Computed values

compound, space group, case, theory, remark, volume [Å³/atom], measured
Ti3Te4, "C2/m, monoclinic", pressure: 4.5 GPa, PBEsol, -, 21.7, -
RbNaRuF6, "P312, trigonal", -, PBEsol, -, 18.3, -
Hf2GaN, R-3m, -, r2SCAN, -, 15.3, -
PtSSe, "P3m1, trigonal", "(0001) biaxial strain, ε = +3%", rev-vdW-DF2, -, 19.5, -
ordered K0.5Rb0.5CdIrCl6, "C2, monoclinic", -, PET-OMat-S (machine-learned potential), -, 30.1, -
In6AlSb7, R3m, +2% uniaxial strain along [0001], PBEsol+D3, -, 34.0, -
HgGa4As4Se, "R3m, rhombohedral", +3.6% [1-100] uniaxial strain, PET-MAD-S 1.6+D3(BJ) (machine-learned potential), -, 24.0, -
VNi, "R-3m, rhombohedral", -, r2SCAN, -, 11.8, -
Mg2PbH6, "P-31m, trigonal", -, r2SCAN, -, 12.5, -
ordered TiAuAl0.5In0.5, "P-4m2, tetragonal", -, HSEsol+SOC, -, 19.0, -
ordered Mg0.5Zn0.5SnTe2, "P2/m, monoclinic", -, PET-MAD-S 1.6 (machine-learned potential), -, 28.5, -
InAl5P3Sb3, "P3m1, trigonal", -, PBEsol, -, 25.4, -
HfTe3, Cmcm, -, r2SCAN+D3(BJ), -, 29.4, -
NiAu8, "I4/mmm, tetragonal", -, MACE-MPA-0 (machine-learned potential), -, 17.3, -
BaMn2Ge2, "I4/mmm, tetragonal", ferromagnetic (100) sheets with alternating magnetization, PBEsol, -, 20.5, -
MnRu2Zn, Fm-3m, -, PBEsol, not the ground state, 12.8, -
BaLaTi2O6, "P4/mmm, tetragonal", pressure: 15 GPa, PBEsol, -, 11.5, -
NaVN2, Fd-3m, -, PBEsol, -, 17.0, -
CrVO4-type PVO4, -, parallel spins, LDA, -, 10.1, PVO4 (Cmcm): volume = 10.65 Å³/atom (diffraction)
Pt3O4, "Pm-3n, cubic", -1% [001] uniaxial strain, r2SCAN, -, 12.5, -
InSnBi, "I4mm, tetragonal", -, SCAN+rVV10, doubtful: it relaxed to a cell whose proportions differ from the given one's by over 8%, 28.0, -
Nb5Cr, "Cmmm, orthorhombic", -, TM, doubtful: the cell isn't fully relaxed, 16.8, -
BaHgP, "P63/mmc, hexagonal", -, PET-OMat-S (machine-learned potential), doubtful: it relaxed to a cell whose proportions differ from the given one's by over 8%, 29.8, -
Fe2PdPtTe8, "C2/m, monoclinic", "(001) biaxial strain, ε = +2%", r2SCAN, "doubtful: the cells may be in different spin or electronic states, so their differences needn't come from the stated change", 26.1, -
C15 ScNi2, -, +1% [001] uniaxial strain, r2SCAN+rVV10, -, 13.3, unstrained ScNi2 (Fd-3m): volume = 13.72 Å³/atom (diffraction)
AuAl8, "I4/mmm, tetragonal", "(100) biaxial strain, ε = -1.5%", EAM (force field), -, 16.6, -
Au2Ag6Bi, "Immm, orthorhombic", -, PET-MAD-S 1.6 (machine-learned potential), -, 18.9, -
Fe5Zn, "Cmmm, orthorhombic", -, PBEsol, -, 11.3, -
AlN, Fm-3m, +1.5% uniaxial strain along [001], rVV10, -, 8.6, unstrained AlN (P63mc): volume = 10.43 Å³/atom (diffraction)
MoRu5, Cmmm, +2% biaxial strain in the (001) plane, PET-OMat-S (machine-learned potential), -, 14.4, -
Ti6RuGa2, "P-62m, hexagonal", -, MACE-MPA-0 (machine-learned potential), -, 16.2, -
NpSe2, "P4/nmm, tetragonal", -, MACE-MPA-0 (machine-learned potential), -, 23.2, -